Computed values

* K2CdBrCl3 (space group Cm): DFT-PBEsol volume 28.5 Å³/atom
* LaAgOSe (space group P4/nmm): hybrid DFT (HSE06) volume 20.1 Å³/atom
* PbSn3Se4 (space group Cmmm): DFT (LDA) volume 26.2 Å³/atom
* Zr2N2Te (space group P63/mmc): r2SCAN-L volume 16.8 Å³/atom
* Cu2GaAlSeS3 (space group P1): PET-OMAD-S+D3(BJ) (machine-learned potential) volume 18.3 Å³/atom
* ScSeO3Cl (space group P21/m): SevenNet-l3i5 (machine-learned potential) volume 18.0 Å³/atom
* Hf2Zr3TiN6 (space group P-62m): DFT (LDA) volume 11.1 Å³/atom
* ZrTiCu2Si4 (space group P4mm): BLYP volume 15.6 Å³/atom
* Mg2Zn3S4Te (space group R3m), -0.75% biaxial strain in the (0001) plane: DFT (r2SCAN) volume 22.4 Å³/atom
* PdSeO3 (space group P21/m), -0.8% biaxial strain in the (001) plane: DFT (LDA) volume 14.0 Å³/atom [observed: unstrained PdSeO3 (P21/m): volume = 15.14 Å³/atom (193 K, diffraction)]
* double perovskite MgLa2GeO6, at 10 GPa: PET-OMAD-S (machine-learned potential) volume 11.2 Å³/atom
* NaAlAsH (space group P63mc): DFT-PBEsol volume 18.5 Å³/atom
* V2Pb (space group I4/mmm): DFT-PBEsol volume 16.2 Å³/atom
* rutile tin(IV) oxide, -1.2% biaxial strain in the (100) plane: r2SCAN+SOC volume 12.0 Å³/atom [observed: unstrained SnO2 (P42/mnm): volume = 11.92 Å³/atom (diffraction)]
* Ti2PtPd (space group P4/mmm): MS-PBEl volume 15.2 Å³/atom
* Ba4RhAsBrCl (space group P2/m), +2% uniaxial strain along [010]: SevenNet-0 (machine-learned potential) volume 37.0 Å³/atom